DFT results

compound & symmetry & theory & volume [Å³/atom] & experiment \\
\hline
Na3Ag2Cl5 & C2/m & SevenNet-l3i5+D3(BJ) (machine-learned potential) & 21.5 & - \\
ZrO2 & Pca21 & SevenNet-0 (machine-learned potential) & 11.8 & volume = 11.28 Å³/atom (diffraction) \\
ZrTaSi4 & F222, no. 22 & PET-OMat-S (machine-learned potential) & 15.6 & - \\
Al7InGa2P10 & Pm & GFN1-xTB (tight binding) & 22.1 & - \\
InAlGa2PAs3 & Pm & r2SCAN meta-GGA & 23.4 & - \\
rutile HfO2 & - & SevenNet-0 (machine-learned potential) & 12.7 & HfO2 (P21/c): volume = 11.53 Å³/atom (diffraction) \\
MnPdGe & P-62m & AM05 & 14.2 & volume = 15.17 Å³/atom (diffraction) \\
Sn2Ge4Te3Se3 & Cm, no. 8 & SevenNet-l3i5 (machine-learned potential) & 28.0 & - \\
BN & P-6m2 & DFT-LDA & 8.6 & BN (F-43m): volume = 5.91 Å³/atom (diffraction) \\
Zn4Se2STe & Pm & Stillinger-Weber (force field) & 23.6 & - \\
ordered Ge0.25Si0.75 & C2/m, no. 12 & DFT-LDA & 20.1 & - \\
MgPb3 & P-6m2, no. 187 & DFT (PBE) & 29.7 & - \\